When the (001) surface of ZnSiO3 (C2/m) (11.0 Å film) is calculated with LDA, the electron affinity is 5.15 eV.
When the (112̄0) facet of MnZnTe₂ (R3m) (8.7 Å thick layer) is calculated with PBEsol (remark: not the ground state), the ionization energy is 4.71 eV.
We ran PBEsol on the (100) facet of B-type Sc₂O₃ (17.2 Å thick layer) and found that its ionization energy is 5.97 eV.
When a B-for-Si substitution (site 3 of 6) in ordered Si₀.₅Ge₀.₅ (P1) (substitution level 1/12) is calculated with PBE, the calculated widest gap near the Fermi level is 0.412 eV and the calculated gap between filled and empty levels is 0.000 eV. In experiments on Si0.5Ge0.5 (alloy, amorphous), the optical gap is 1.43 eV (film, hydrogenated a-Si,Ge:H, about 50 at.% Ge, magnetron sputtered, Tauc plot).
When the (100) facet of ordered ZnS₀.₄Se₀.₆ (I4̄m2) (8.0 Å thick layer) is calculated with PBE+D3(BJ), the ionization energy is 5.79 eV.
We ran PET-OMat-S (machine-learned potential) on the (100) facet of stishovite (SiO₂) (P4₂/mnm) (10.5 Å thick layer) and found that its surface energy is 1.00 J/m2. In the lab, SiO2 (phase not stated) shows a mean surface energy of 0.287 J/m².
We ran LDA on InAlO₃ (R32) and found that its calculated band gap is 2.22 eV.
When a sheet of Sb2Se3 (Pnma) (2 layers) is calculated with HSE06+D3(BJ), the ionization energy is 5.34 eV. As measured, Sb2Se3 (orthorhombic, Pbnm setting, Pnma) has an ionisation energy of 5.13 eV ((100) face, XPS valence band edge and secondary electron cut-off).